Simulation summary

When PdCo3 (space group R-3m) is calculated with EAM (force field) (remark: without LO-TO splitting), the top optical phonon is 295 cm-1.
When Zr4Nb2N3 (space group C2/m) is calculated with MACE-MPA-0 (machine-learned potential) (remark: without LO-TO splitting), the top optical phonon is 495 cm-1.
When LaTaFe4Si4 (space group C2/m) is calculated with SevenNet-0 (machine-learned potential) (remark: without LO-TO splitting), the top optical phonon is 473 cm-1.
When HgZrCO (space group P3m1) is calculated with GGA-PBEsol (remark: without LO-TO splitting), the top optical phonon is 620 cm-1.
We ran PET-OMAD-S (machine-learned potential) on BAl2P2As (space group Imm2) (remark: without LO-TO splitting) and found that its top optical phonon is 688 cm-1.
We ran rVV10 on SiGe (space group P3m1) (+2% biaxial strain in the (10-10) plane) (remark: without LO-TO splitting) and found that its top optical phonon is 450 cm-1. Experiment gives Si0.5Ge0.5 (diamond-type random alloy, Fd-3m) a highest zone-centre phonon of 490 cm⁻¹ (film, 300 K, Raman scattering).
When YPbPO (space group P4/mmm) is calculated with GGA-PBE (remark: without LO-TO splitting), the top optical phonon is 294 cm-1.
When a sheet of GeBi2Te4 is calculated with r²SCAN (remark: without LO-TO splitting), the top optical phonon is 154 cm-1.
When potassium lutetium sulfide (KLuS2) (space group R-3m) is calculated with GGA-PBEsol (remark: without LO-TO splitting), the top optical phonon is 283 cm-1. Measurements on it find a highest zone-centre phonon of 287 cm⁻¹ (single crystal, 300 K, Raman).
When GaAl2N3 (space group Immm) (-0.8% uniaxial strain along [100]) is calculated with GGA-PBEsol (remark: without LO-TO splitting), the top optical phonon is 653 cm-1.
When KBiNb2O6 (space group P4/mmm) is calculated with SevenNet-l3i5 (machine-learned potential) (remark: without LO-TO splitting), the top optical phonon is 641 cm-1.
We ran GGA-PBE on Na4IrO4 (space group I4/m) (at 5 GPa) (remark: without LO-TO splitting) and found that its top optical phonon is 714 cm-1.
When InGa3TeSe3 (space group P3m1) (at 1.5 GPa) is calculated with MACE-MPA-0+D3(BJ) (machine-learned potential) (remark: without LO-TO splitting), the top optical phonon is 288 cm-1.
When zinc-blende BeS (space group F-43m) (-3% uniaxial strain along [001]) is calculated with r²SCAN (remark: without LO-TO splitting), the top optical phonon is 575 cm-1.
When δ-tantalum nitride is calculated with GGA-PBE (remark: without LO-TO splitting), the top optical phonon is 395 cm-1.
When wurtzite mercury selenide (space group P63mc) is calculated with GGA-PBE (remark: without LO-TO splitting), the top optical phonon is 163 cm-1. Measurements on HgSe (F-43m) find a highest zone-centre phonon of 133 cm⁻¹ (90 K, Raman scattering).
We ran GGA-PBE on wurtzite AlP (space group P63mc) (+1% uniaxial strain along [1-100]) (remark: without LO-TO splitting) and found that its top optical phonon is 423 cm-1.
We ran GGA-PBE on a sheet of molybdenum ditelluride (MoTe2) (-0.5% biaxial strain in its plane) (remark: without LO-TO splitting) and found that its top optical phonon is 284 cm-1.
When SnMoS4 (space group P-6m2) (-0.75% biaxial strain in the (0001) plane) is calculated with PET-MAD-S 1.6+D3(BJ) (machine-learned potential) (remark: without LO-TO splitting), the top optical phonon is 415 cm-1.
We ran GGA-PBE on germanium nitride (Ge3N4) (space group Fd-3m) (on the lattice of Si3N4) (remark: without LO-TO splitting) and found that its top optical phonon is 1064 cm-1.
When a sheet of InBr is calculated with GGA-PBEsol (remark: without LO-TO splitting), the top optical phonon is 135 cm-1.
When Mg2SeTe (space group R3m) is calculated with GGA-PBEsol (remark: without LO-TO splitting), the top optical phonon is 297 cm-1.
When Sr3Nb2O8 (space group R-3m) is calculated with r²SCAN (remark: without LO-TO splitting), the top optical phonon is 881 cm-1.
We ran LDA on ruthenium dioxide (RuO2) (space group P42/mnm) (remark: without LO-TO splitting) and found that its top optical phonon is 751 cm-1. In experiments on it, the highest zone-centre phonon is 716 cm⁻¹ (rutile, single crystal, B2g, highest of Raman-active modes only, Raman scattering).
We ran MACE-MPA-0 (machine-learned potential) on ScAlNb2O8 (space group Cm) (remark: without LO-TO splitting) and found that its top optical phonon is 871 cm-1.
We ran MACE-MPA-0 (machine-learned potential) on Pb2TiSnO6 (space group Amm2) (remark: without LO-TO splitting) and found that its top optical phonon is 668 cm-1.
We ran MACE-MPA-0+D3(BJ) (machine-learned potential) on PbGeO3 (space group Cmcm) (remark: without LO-TO splitting) and found that its top optical phonon is 610 cm-1.
We ran PET-OMat-S (machine-learned potential) on LiCrSSe (space group R3m) (remark: without LO-TO splitting) and found that its top optical phonon is 304 cm-1.
We ran PET-OMAD-S (machine-learned potential) on Tl (space group P63/mmc) (+1% biaxial strain in the (0001) plane, other dimensions held) (remark: without LO-TO splitting) and found that its top optical phonon is 77 cm-1.
When Ta2Br (space group C2/m) is calculated with SevenNet-l3i5 (machine-learned potential) (remark: without LO-TO splitting), the top optical phonon is 160 cm-1.
When Al2AsSb (space group P-4m2) is calculated with GGA-PBE (remark: without LO-TO splitting), the top optical phonon is 350 cm-1.
We ran GGA-PBEsol on InAlO3 (space group R32) (remark: without LO-TO splitting) and found that its top optical phonon is 668 cm-1.